DFT results

Formula & Space group & Case & Method & Remark & Result & observed \\
\hline
2H-tin(IV) sulfide & - & ε$_{biax}$ = +1% in the (0001) plane & DFT-LDA & without LO-TO splitting & highest-frequency Γ mode without LO–TO splitting 329 cm-1 & unstrained SnS2 (P-3m1): highest zone-centre phonon = 339 cm⁻¹ (single crystal, room-temperature far-infrared reflectivity) \\
YZn2 & Fd-3m & - & DFT (PBEsol) & - & bulk modulus 78 GPa & - \\
orthorhombic Mn$_2$GaB$_2$ & Cmmm & - & SevenNet-l3i5 (machine-learned potential) & - & bulk modulus 260 GPa & - \\
HfCrTaN3 & P3m1 & - & DFT-LDA & - & density ρ 12.75 g/cm³; mean NN distance 2.121 angstrom; lattice parameter a 3.079 angstrom; lattice parameter c 7.192 angstrom; mean Cr-site bond distance (CN = 6) 2.067 angstrom & - \\